Computed values

Ti3Ru (Immm, no. 71), +2% (001) biaxial strain
functional: hybrid DFT (HSE06)
calculated Eg: 0.0 eV

Ag3AsS4 (Pmn2_1, no. 31)
functional: DFT (LDA)
calculated Eg: 0.3 eV

β-cristobalite SiO2 (I-42d, no. 122), +4.5% (100) biaxial strain
functional: hybrid DFT (HSE06)
remark: doubtful
calculated Eg: 7.0 eV
experimental value: unstrained SiO2 (amorphous, fused silica): band gap = 9.0 eV (298 K)

RbTaO3 (Pm-3m)
functional: PBEsol+SOC
calculated Eg: 1.8 eV

CdGa2Se4 (P-42m, no. 111), lattice parameters set to ZnGa2Se4 values
functional: DFT (PBEsol)
calculated Eg: 1.1 eV
experimental value: unstrained CdGa2Se4 (defect chalcopyrite, I-4): band gap = 2.43 eV (298 K)

MnFe2Co3 (P4/mmm)
functional: DFT (LDA)
calculated Eg: 0.0 eV

gamma-GaSe
functional: r²SCAN+D3(BJ)
calculated Eg: 1.5 eV
experimental value: band gap = 2.0 eV

NaCaLuH6 (P-6), at 2.5 GPa
functional: hybrid DFT (HSE06)
calculated Eg: 4.2 eV

CaMgSe2 (R3m)
functional: hybrid DFT (HSE06)
calculated Eg: 3.1 eV

In3AlAs3Sb (Pmm2, no. 25)
functional: r²SCAN0
calculated Eg: 1.7 eV

VRu2Zn (P4/mmm, no. 123), under uniaxial strain of -1.5% in the [110] direction
functional: vdW-DF-cx
calculated Eg: 0.0 eV

Cu3CdZn2O6 (P3m1, no. 156)
functional: r²SCAN+D4
calculated Eg: 0.0 eV